DFT results

crystal	space group	experimental value	functional	remark	highest optical phonon frequency at Γ [cm-1]
CdTe (cadmium telluride)	P6$_{2}$22	CdTe (F-43m): highest zone-centre phonon = 141 cm⁻¹ (Raman scattering)	PBE+D3	without LO-TO splitting	167
AgGaSeTe	P4/mmm	-	DFT (PBE)	without LO-TO splitting	149
InAlO3	R3c	-	SevenNet-0 (machine-learned potential)	without LO-TO splitting	649
TaN	P63/mmc	-	DFT (PBEsol)	without LO-TO splitting	563